Calculated properties

As measured, undoped Si3N4 (P31c) has an optical gap of 5.6 eV (powder, diffuse reflectance edge). Within HSE, Pd_{Si} (site 1 of 2) in alpha-Si3N4 (site fraction 1/12) is found to have a calculated widest band gap in the vicinity of the Fermi level of 2.366 eV and a calculated electronic gap between occupied and empty levels of 1.365 eV. AlInScN3 [C2/c] was studied in M11, where its calculated widest band gap in the vicinity of the Fermi level equals 8.213 eV and its calculated electronic gap between occupied and empty levels equals 8.213 eV.